DFT results

Task: estimate the HSEsol result for cubic Rb₃Bi (+1.5% uniaxial strain along [111], other dimensions held).
Answer: calculated bandgap 0.44 eV

Task: estimate the LDA result for PtCuSn₂ in P3̄m1 (+1.6% biaxial strain in the (0001) plane).
Answer: calculated bandgap 0.00 eV

Task: estimate the r²SCAN result for ScBi in Fm3̄m (at 16 GPa).
Answer: calculated bandgap 0.00 eV

Q: What does optB88-vdW give for AlBP₂ in C2/m?
A: The calculated bandgap is 0.00 eV.

Q: What does HSE06 give for HgZnSeTe in P3m1?
A: The calculated bandgap is 0.52 eV.

Task: estimate the BLYP result for BaFe₂HfO₆ in P4/mmm.
Answer: calculated bandgap 0.00 eV

Q: What does HSE06 give for YTlO₃ in R32?
A: The calculated bandgap is 2.38 eV.

Task: estimate the HSE06 result for BiAsS2 in P3m1 (on the lattice of BiAsSe2).
Answer: calculated bandgap 0.00 eV

In experiments on unstrained SiC (6H, P63mc), the band gap is 3.0 eV (298 K).
Task: estimate the GFN1-xTB (tight binding) result for 6H-SiC in P63mc (+0.5% uniaxial strain along [11-20]).
Answer: calculated bandgap 2.24 eV

Q: What does rVV10 give for L10 PdZn in P4/mmm (-0.8% uniaxial strain along [001])?
A: The calculated bandgap is 0.00 eV.

Q: What does HSE06@PBE give for Ga₃AlP₃As in Cm?
A: The calculated bandgap is 2.10 eV.

Task: estimate the r²SCAN result for W3MoIr2Cu2 in Pm (-1.5% biaxial strain in the (010) plane).
Answer: calculated bandgap 0.00 eV

In experiments on Ga0.25Al0.75N (alloy, wurtzite, P63mc), the band gap is 5.25 eV (film, 300 K, deep-UV photoluminescence).
Task: estimate the PBE result for ordered Ga₀.₂₅Al₀.₇₅N in Pmc2₁ (Pmc21 order with 42% unlike pairs).
Answer: calculated bandgap 3.39 eV

Q: What does RPBE give for Ti2Ru4IrAl3 in P4mm (-2.4% biaxial strain in the (001) plane, other dimensions held)?
A: The calculated bandgap is 0.00 eV.

Q: What does rev-vdW-DF2 give for PbSiSe3 in R3m (+0.8% biaxial strain in the (0001) plane)?
A: The calculated bandgap is 0.00 eV.

Task: estimate the HSE06@PBE result for ordered Ge₀.₅Si₂.₅N₄ in I4̄ (+3% biaxial strain in the (110) plane, other dimensions held).
Answer: calculated bandgap 4.33 eV

Q: What does HSE06@PBE give for Ge2HfSiN4O2 in P1 (+2% uniaxial strain along [010])?
A: The calculated bandgap is 4.12 eV.

As measured, unstrained CaCd2P2 (P-3m1) has a band gap of 1.58 eV (powder, photoluminescence).
Task: estimate the HSE06@PBE result for CaCd₂P₂ in P3̄m1 (-0.8% uniaxial strain along [11-20]).
Answer: calculated bandgap 1.67 eV

Task: estimate the PBE result for NaAgO in R3m.
Answer: calculated bandgap 0.00 eV

Q: What does LDA give for In₂MnSnTe₄ in I4̄2m (+1.6% biaxial strain in the (001) plane, other dimensions held)?
A: The calculated bandgap is 0.00 eV.

In the lab, Mg0.5Zn0.5O (alloy) shows a band gap of 4.5 eV (film, metastable solid solution).
Q: What does mBJ give for ordered Mg₀.₅Zn₀.₅O in R3̄m (+2% uniaxial strain along [1-100], other dimensions held)?
A: The calculated bandgap is 4.39 eV.

Q: What does r²SCAN give for Li2GeMoO6 in R-3?
A: The calculated bandgap is 2.70 eV.

Task: estimate the PBE result for TiSnS2Se2 in P3m1 (-2% biaxial strain in the (0001) plane).
Answer: calculated bandgap 0.00 eV

Task: estimate the r²SCAN+rVV10 result for ordered GaP₀.₅Sb₀.₅ in P4̄m2 (on the lattice of In2PSb).
Answer: calculated bandgap 0.00 eV